DFT results

| Compound | Space group | System | Method | Result | measured |
|---|---|---|---|---|---|
| ScAg2ZnF7 | Imm2, orthorhombic | - | DFT-LDA | computed widest band gap in the vicinity of the Fermi level 1.539 eV; computed energy of the lowest unoccupied state relative to the highest occupied state 1.539 eV | - |
| monoclinic HfO2 | P2_1/c, monoclinic | - | HSE12s | computed widest band gap in the vicinity of the Fermi level 6.042 eV; computed energy of the lowest unoccupied state relative to the highest occupied state 6.042 eV | band gap 6.0 eV (monoclinic, approximate) |
| BaSe2S | P-421m | K substituting for Ba, 1 in 8 | HSE06 hybrid DFT | computed widest band gap in the vicinity of the Fermi level 1.957 eV; computed energy of the lowest unoccupied state relative to the highest occupied state 0.000 eV | - |
| Rb2ZrCl4Br2 | I4/m, tetragonal | - | HSE06 hybrid DFT | computed widest band gap in the vicinity of the Fermi level 4.471 eV; computed energy of the lowest unoccupied state relative to the highest occupied state 4.471 eV | Rb2ZrCl4Br2 (alloy, Fm-3m): optical gap 3.78 eV (optical band gap) |
| ZrBr2I2 | P-1, triclinic | indium atom occupying a zirconium lattice site, 1 of 6 replaced | HSE06+D3(BJ) | computed widest band gap in the vicinity of the Fermi level 2.394 eV; computed energy of the lowest unoccupied state relative to the highest occupied state 0.000 eV | - |
| InGa3Al2N6 | C222, orthorhombic | - | DFT (PBEsol) | computed widest band gap in the vicinity of the Fermi level 1.762 eV; computed energy of the lowest unoccupied state relative to the highest occupied state 1.762 eV | - |
| PbCd5S3Te3 | Cm, monoclinic | neutral cadmium vacancy (site 4 of 5), cell size N_atoms = 36 | r2SCAN meta-GGA | computed widest band gap in the vicinity of the Fermi level 0.789 eV; computed energy of the lowest unoccupied state relative to the highest occupied state 0.000 eV | - |
| SrZrTeO6 | P312, trigonal | - | HISS | computed widest band gap in the vicinity of the Fermi level 5.737 eV; computed energy of the lowest unoccupied state relative to the highest occupied state 5.737 eV | - |
| ordered AlAs0.4Sb0.6 | Cm, monoclinic | silicon atom occupying an antimony lattice site (site 2 of 2), 1 of 9 replaced | DFT-LDA | computed widest band gap in the vicinity of the Fermi level 0.594 eV; computed energy of the lowest unoccupied state relative to the highest occupied state 0.000 eV | - |
| ordered Sc0.6Ga0.2Al0.2N | R3m, rhombohedral | phosphorus atom occupying a nitrogen lattice site (site 4 of 5), 1 of 20 replaced | GW (G0W0 from r²SCAN) | computed widest band gap in the vicinity of the Fermi level 1.413 eV; computed energy of the lowest unoccupied state relative to the highest occupied state 1.413 eV | - |
| α-PbO2-type GeO2 | - | platinum atom occupying a germanium lattice site, 1 of 16 replaced | DD-RSH-CAM | computed widest band gap in the vicinity of the Fermi level 5.271 eV; computed energy of the lowest unoccupied state relative to the highest occupied state 5.271 eV | undoped GeO2 (amorphous): optical gap 5.63 eV |
| Y3GaS6 | Cmc21 | Sn substituting for Ga, 1 in 4 | r2SCAN meta-GGA | computed widest band gap in the vicinity of the Fermi level 1.245 eV; computed energy of the lowest unoccupied state relative to the highest occupied state 0.431 eV | undoped Y3GaS6 (Cmc21): band gap 2.88 eV (powder, optical absorption edge) |
| ordered In0.5Al0.5P0.875As0.125 | Pm, monoclinic | gallium atom occupying an indium lattice site (site 3 of 4), 1 of 8 replaced | DFT-LDA | computed widest band gap in the vicinity of the Fermi level 1.194 eV; computed energy of the lowest unoccupied state relative to the highest occupied state 1.194 eV | - |
| SnGeSi4 | I-4m2, tetragonal | bismuth atom occupying a tin lattice site, 1 of 5 replaced | EV93 | computed widest band gap in the vicinity of the Fermi level 0.551 eV; computed energy of the lowest unoccupied state relative to the highest occupied state 0.000 eV | - |
| SrRuAlO6 | P312 | neutral Sr interstitial, 27-atom cell | r²SCAN+D3(BJ) | computed widest band gap in the vicinity of the Fermi level 0.204 eV; computed energy of the lowest unoccupied state relative to the highest occupied state 0.204 eV | - |
| Sr2TiO3F2 | P4/nmm, tetragonal | vanadium atom occupying a titanium lattice site, 12.5% V doping | HSE06 hybrid DFT | computed widest band gap in the vicinity of the Fermi level 3.033 eV; computed energy of the lowest unoccupied state relative to the highest occupied state 3.033 eV; net spin magnetization integrated over the cell 1 μB; maximum spin magnetic moment on a single atom 0.769 μB | undoped Sr2TiO3F2 (P4/nmm): band gap 3.36 eV (powder, 295 K, diffuse reflectance) |
| ordered In0.5Ga0.125Al0.375N | P3m1, trigonal | - | r²SCAN+rVV10 | computed widest band gap in the vicinity of the Fermi level 0.881 eV; computed energy of the lowest unoccupied state relative to the highest occupied state 0.881 eV | - |
| Rh2O3(II) | - | sulfur atom occupying an oxygen lattice site (site 1 of 2), 1 of 24 replaced | HSE06 hybrid DFT | computed widest band gap in the vicinity of the Fermi level 2.378 eV; computed energy of the lowest unoccupied state relative to the highest occupied state 2.378 eV | undoped Rh2O3 (I, R-3c): band gap 1.4 eV |
| CsP2H3O6 | P-1 | neutral O vacancy (site 2 of 6), 24-atom cell | r2SCAN meta-GGA | computed widest band gap in the vicinity of the Fermi level 5.654 eV; computed energy of the lowest unoccupied state relative to the highest occupied state 5.654 eV | - |
| Ba3NiSb2O9 | P-3m1, trigonal | bismuth atom occupying an antimony lattice site, 1 of 4 replaced | PBE0-1/3 | computed widest band gap in the vicinity of the Fermi level 1.932 eV; computed energy of the lowest unoccupied state relative to the highest occupied state 1.932 eV; net spin magnetization integrated over the cell 2 μB; maximum spin magnetic moment on a single atom 1.810 μB | - |
| LiInS2 | Pna21 | - | HSE06 hybrid DFT | computed widest band gap in the vicinity of the Fermi level 3.322 eV; computed energy of the lowest unoccupied state relative to the highest occupied state 3.322 eV | band gap 3.72 eV (orthorhombic wurtzite-type (beta-NaFeO2 type), single crystal, 80 K, optical absorption edge) |
| Be2Cd5GaSe8 | I222, orthorhombic | distant pair | HSE06 hybrid DFT | computed widest band gap in the vicinity of the Fermi level 1.243 eV; computed energy of the lowest unoccupied state relative to the highest occupied state 0.608 eV | - |
| HP2-SiS2 | - | germanium atom occupying a silicon lattice site (site 1 of 3), 1 of 12 replaced | evGW0@r²SCAN | computed widest band gap in the vicinity of the Fermi level 4.640 eV; computed energy of the lowest unoccupied state relative to the highest occupied state 4.640 eV | - |
| AgTlGeF6 | P312, trigonal | - | DFT-LDA | computed widest band gap in the vicinity of the Fermi level 2.875 eV; computed energy of the lowest unoccupied state relative to the highest occupied state 2.875 eV | - |